Computed values

Q: What does r²SCAN give for Na$_2$PO$_3$ in C2/m?
A: The Debye sound velocity is 3.32 km/s, the maximum speed of sound in any direction is 6.93 km/s, the speed of the slowest acoustic mode in its slowest direction is 2.33 km/s, the polycrystalline acoustic impedance is 14.4 MRayl and the minimum lattice thermal conductivity at 300 K (Cahill model) is 1.02 W/m·K.

Task: estimate the Boltzmann equation in r2SCAN result for corundum-type indium sulfide.
Answer: ratio of coherence conductivity κ$_c$ to total lattice thermal conductivity κ$_L$ at 300 K (BTE with the r2SCAN functional) 6.10 %, ratio of κ$_L$ in the most conductive direction to that in the least conductive at 300 K (Boltzmann transport, r²SCAN) 1.27, r2SCAN BTE phonon thermal conductivity κ$_{ph}$ in the direction of poorest heat conduction at 300 K 3.49 W/m·K, r2SCAN BTE mode-averaged phonon linewidth normalized by frequency at 300 K 2.98 % and orientationally averaged κ$_{lat}$ at 300 K from r2SCAN 3.81 W/m·K

Task: estimate the r2SCAN+rVV10 result for Hg$_4$TeS$_3$ in R3m.
Answer: D$_{calc}$ 7.68 g/cm^3, formation energy ΔE$_{cp}$ relative to the most competing phases 63 meV/atom, cohesive energy 2.00 eV atom⁻¹ and D(E$_F$) 0.08 per eV per atom

Task: estimate the phonons at Γ and the response to a field (r2SCAN+U) result for Sr$_3$Ga$_2$P$_4$ in C2/c.
Answer: static dielectric constant ε$_s$ (AMSET input) 16.4 and effective polar-mode energy E$_{po}$ 30 meV

Task: estimate the HSE06 result for Pb$_7$Ti$_3$O$_{20}$ in Cmmm.
Answer: calculated minimum direct band gap 1.91 eV and calculated band-gap energy (incl. SOC) 1.95 eV

Task: estimate the Eliashberg theory (on r2SCAN's linear response, with PBEsol's spin-orbit correction) result for BaMg$_4$Sn$_2$ in P4$_2$/mnm.
Answer: Sommerfeld coefficient γ (r2SCAN, SOC-corrected where applicable) 11.57 mJ/(mol K²), T$_c$ (anisotropic Eliashberg, r2SCAN, any SOC correction included) 1.7 K, electron-phonon coupling constant 0.56, superconducting transition temperature from isotropic Eliashberg theory 1.5 K, intrinsic London penetration depth from r²SCAN, with any correction for spin-orbit coupling 88 nm and ξ$_0$ (clean limit, r2SCAN + any SOC correction) 248 nm

Experiment gives InAs (zincblende, F-43m) an electron mass of 0.023 m_e (300 K).
Q: What does HSE06 with spin-orbit coupling where it matters, over all directions give for indium arsenide in P4$_2$/mnm?
A: The electron effective mass is 0.04 m₀.

Q: What does r2SCAN, from the optical spectrum give for Ti3SnO in Pm-3m?
A: The free-carrier plasma energy is 4.02 eV.

Q: What does r2SCAN+rVV10 give for Rb$_3$SbSe$_4$(120) surface in Pnma (remark: perhaps lowered by a distortion)?
A: The surface formation energy is 0.3 J m-2.

Q: What does Boltzmann equation in PET-MAD, on a structure that the potential relaxed and DFT didn't give for Ca$_4$HfO$_6$ in R$\bar{3}$c (temperature: 300)?
A: The wave-like tunneling fraction of κ$_L$ at 300 K from the Boltzmann transport equation with a machine learning potential is 31.81 %, the four-phonon scattering rate normalized to the total rate for heat-carrying phonons at 300 K (BTE with MLP force constants) is 12.4 %, the Λ$_{50}$ at 300 K (phonon BTE, MLIP) is 7.9 nm, the lattice thermal conductivity along the a axis at 300 K from the Boltzmann transport equation with a machine learning interatomic potential is 1.77 W/m·K, the BTE-calculated LTC along the b axis at 300 K using a machine-learning force field (MLFF) is 1.77 W/m·K and the lattice thermal conductivity along [001] at 300 K obtained by solving the BTE with MLIP force constants is 3.15 W/m·K.

Task: estimate the G0W0@r2SCAN+U result for ZnFeF$_4$ in Cmmm (start: r²SCAN+U).
Answer: bandgap from one-shot GW on top of r2SCAN+U 4.10 eV, smallest direct QP gap between same-spin bands from one-shot GW on r2SCAN+U 4.48 eV, spin splitting of the conduction band minimum from G0W0 on top of r2SCAN+U 0.00 eV and energy separation between the spin-up and spin-down VBMs in one-shot GW starting from r2SCAN+U 0.00 eV

Q: What does r2SCAN+rVV10 give for MgNiIn$_4$(101) surface in P4/mmm (no spin)?
A: The work function φ is 4.1 eV.

Experiment gives Ti3O5 (C2/c) a volume of 10.68 Å³/atom (300 K, diffraction).
Q: What does r²SCAN give for gamma-Ti3O5 in C2/c?
A: The mean atomic volume is 11 Å3/atom.

Task: estimate the G0W0@r2SCAN result for Sr$_4$GaSi$_3$ in Pmm2.
Answer: G0W0 electron lifetime at 2 eV 4.2 fs, electron IMFP at 2 eV (G0W0) 1.8 nm, electron IMFP at 5 eV (G0W0) 0.7 nm, G0W0 hole lifetime at 2 eV 3.2 fs and G0W0 hole inelastic mean free path at 2 eV 1.0 nm

Task: estimate the HSE06 result for BeCdGe2As4 in I-4.
Answer: formation energy -0.2 eV atom⁻¹

Task: estimate the r²SCAN result for Rb$_2$AgCrCl$_6$ in P$\bar{3}$m1.
Answer: total magnetic moment per atom 0.0 μB/atom

Task: estimate the r²SCAN result for PuGe$_3$ in Pm$\bar{3}$m.
Answer: K$_0$ 81 GPa

Experiment gives CuAlO2 (R-3m) a thermal conductivity of 3.5 W/(m K) (delafossite, 298 K).
Task: estimate the r²SCAN result for delafossite CuAlO2 in R-3m.
Answer: lattice thermal conductivity along [001] at 300 K obtained by solving the BTE with r2SCAN force constants 74.78 W/m·K, phonon MFP at 50% of cumulative κ$_L$ at 300 K from the Boltzmann transport equation with r2SCAN 83.4 nm, isotope-pure κ$_{ph}$ at T = 300 K, averaged over directions (BTE, r2SCAN) 63.33 W/m·K, 4-phonon to total scattering rate ratio for heat-carrying modes (phonon BTE, r2SCAN, 300 K) 9.1 % and maximum over directions of the r2SCAN lattice thermal conductivity (LTC) at 300 K 74.78 W/m·K

Q: What does r²SCAN give for KSr$_2$TaO$_5$ in I4/mcm?
A: The formation energy is -2.8 eV atom⁻¹.

Q: What does r2SCAN+DMFT at 600 K with no U on the anions give for Ni$_2$Mn$_3$O$_8$ in C2/m?
A: The photon energy at α = 5 × 10⁴ cm⁻¹ for an insulator in DMFT is 2.0 eV, the DMFT-calculated solar absorptivity of the insulator at a film thickness of 200 nm is 40 %, the absorption coefficient at a wavelength of 633 nm from dynamical mean-field theory is 5.0 per μm, the reflectivity at 633 nm (DMFT) is 23 % and the paramagnetic band gap in the DMFT optical calculation is 1.6 eV.

Q: What does HSE06 give for Ca$_4$Zr$_3$O$_{10}$ in Pbca?
A: The calculated energy gap is 5.7 eV.

Task: estimate the r²SCAN result for the (100) surface of La12Ni6Sb in Im-3 (no spin).
Answer: work function φ 2.8 eV

Q: What does r²SCAN give for Chevrel-phase Mo$_3$S$_4$?
A: The K$_0$ is 70 GPa.

Task: estimate the HSE06+D3 result for SmRuH$_4$ in Cmcm (remark: 4f levels left out).
Answer: calculated energy gap 0.0 eV